compound	space group	case	experiment	method	remark	result
Mg2STe	P3m1	-1.2% biaxial strain in the (11-20) plane	-	GW (G0W0 from PBE)	-	calculated electronic band gap 2.69 eV
intermetallic CuCo7	#123	-	-	LDA	-	density of electronic states g(E) within roughly 0.2 eV on either side of the Fermi level 1.192 states/eV per atom; spin polarization near the Fermi level -69.27 %; highest spin moment of any atom 1.607 Bohr magnetons
Ga3AlN4	P3m1	+2.4% biaxial strain in the (10-10) plane	-	PBEsol	-	strain energy per atom 15.04 meV atom⁻¹; direction-averaged in-plane stress σip (positive for tension) 8.891 GPa
Ag3Zn3Sn2	Pmm2	-	-	PBE	-	mean atomic volume 19.5 Å3/atom
TiCrCN	R3m	-	-	PBE	not the ground state	density of electronic states g(E) within roughly 0.2 eV on either side of the Fermi level 0.645 states/eV per atom; Fermi velocity averaged over the Fermi surface 2.757 10⁵ m/s; spin polarization near the Fermi level 43.58 %
RuCo	P3m1	-	-	PBE	doubtful: it includes the strain energy of another functional's geometry	enthalpy of formation 0.14 eV per atom
TiV3O8 (titanium vanadium oxide)	#71	-	-	PBE	-	magnetic moment per atom 0.25 μB per atom
Sc2InN3 (scandium indium nitride)	#164	-	-	PBE	-	mean atomic volume 12.0 Å3/atom
rutile ZnF2	-	uniaxial strain ∥ [100]: +0.8%	-	PBEsol	-	strain energy per atom 0.063 meV atom⁻¹; uniaxial stress (tension positive) 0.360 GPa
WVSi2 (tungsten vanadium silicide)	#26	lattice fixed to that of WTiSi2	-	PBE	-	magnetic moment per atom 0.18 μB per atom
In3PAs2	#156	-	-	PBEsol	doubtful	stiffness matrix element C44 23.94 GPa; polycrystalline Poisson's ratio ν (Hill average) 0.307; Vickers hardness (empirical model) 3.948 GPa; longitudinal wave speed cL in a polycrystal 4.196 km/s; transverse acoustic velocity vT in polycrystalline form 2.215 km/s; elastic-constant Debye temperature TD 244.9 K
Zn2InPO2	#139	-	-	PBE	-	mean atomic volume 15.5 Å3/atom
W2MoO9 (tungsten molybdenum oxide)	#164	-	-	PET-OMat-S (machine-learned potential)	-	softest optical mode frequency at q = 0 (negative if unstable) -145.2 1/cm
RuPdGeSi	#31	-	-	SevenNet-0 (machine-learned potential)	-	mean atomic volume 15.0 Å3/atom
orthorhombic MgSiN2	Pna21	+2% uniaxial strain along [100]	-	PBE	-	mean atomic volume 10.9 Å3/atom
MgZnO2	Cm	+2% uniaxial strain along [100]	-	PBE	-	strain energy per atom 1.730 meV atom⁻¹; uniaxial stress (tension positive) 2.347 GPa
CuSn3O4 (copper tin oxide)	#99	-	-	rev-vdW-DF2	-	ρ 5.994 g/cm³; mean nearest-neighbor separation 2.136 Å; lattice constant a 3.844 Å; c-axis length 9.065 Å; mean distance between the copper site and the 4 closest atoms 1.955 Å
Ga2B2N3As	Pmm2	-	-	GW (G0W0 from PBE)	-	calculated electronic band gap 1.86 eV
intermetallic GdNiPb	#62	-	-	PBE+U	-	lattice constant a 7.303 Å; b-axis lattice constant 4.586 Å; c-axis length 7.857 Å
Hf3Nb2WN6 (hafnium niobium tungsten nitride)	#65	under 20 GPa	-	revPBE	-	calculated electronic band gap 0.00 eV
BaCd2CSe	P3m1	-1% biaxial strain in the (0001) plane	-	LDA	-	mean atomic volume 22.1 Å3/atom
NbOsO4	Cmmm	-	-	MACE-MPA-0 (machine-learned potential)	-	softest optical mode frequency at q = 0 (negative if unstable) 63.42 1/cm
Al2InGaO6 (aluminum indium gallium oxide)	#164	-	-	PBEsol	-	hole effective mass (harmonic mean over directions) 1.374 m_e
AlB2N3	#38	under 4 GPa	-	PBE+D3(BJ)	-	calculated electronic band gap 1.86 eV
GeSi3O8	#12	+1% isotropic strain within the (100) plane	-	SCAN	-	calculated electronic band gap 4.40 eV
LaScSi2O7	#5	ε_biax = +2.4% in the (010) plane, all other strains zero	-	PBEsol	-	calculated minimum vertical band gap 4.558 eV
Ga2Al3P2As3	Imm2	-3% biaxial strain in the (100) plane	-	PET-OMAD-S+D3(BJ) (machine-learned potential)	-	strain energy per atom 18.21 meV atom⁻¹; direction-averaged in-plane stress σip (positive for tension) -4.681 GPa
half-Heusler ZrCoBi	-	uniaxial strain ∥ [110]: +0.75%	-	PET-OMAD-S (machine-learned potential)	without LO-TO splitting	top zone-centre optical mode 220 1/cm
WMoS2Se2	#156	-	WMoS2Se2 (alloy, P63/mmc): optical gap 1.74 eV (nanostructure, UV-Vis absorbance)	r2SCAN+rVV10	-	calculated electronic band gap 0.81 eV
MoTiN2 (molybdenum titanium nitride)	#160	-	-	PBEsol	-	ρ 6.061 g/cm³; mean nearest-neighbor separation 1.946 Å; lattice constant a 3.088 Å; c-axis length 17.10 Å; mean distance between the molybdenum site and the 4 closest atoms 2.042 Å
Ru2GeSi	P21	-1% biaxial strain in the (001) plane	-	SevenNet-l3i5+D3(BJ) (machine-learned potential)	-	strain energy per atom 1.126 meV atom⁻¹; direction-averaged in-plane stress σip (positive for tension) -1.352 GPa
orthorhombic tridymite (SiO2)	#20	-	volume 15.08 Å³/atom (diffraction)	PBE	-	mean atomic volume 14.8 Å3/atom